Calculated properties

## InGa2AlO6 [#15]
DFT (r2SCAN) results
static k value: 10.3

## SrSnO3 [#194]
DFT (r2SCAN) results
static k value: 10.7
lab value: SrSnO3 (Pnma): static permittivity = 12 (ceramic)

## Ho3ScO6 [R-3]
hybrid DFT (HSE06) results
static k value: 12.4

## monoclinic LaTaO4 [#14]
hybrid DFT (HSE06) results
static k value: 48.1
lab value: static permittivity = 21.2 (monoclinic P21/c, ceramic, 300 K, infrared reflectivity fit)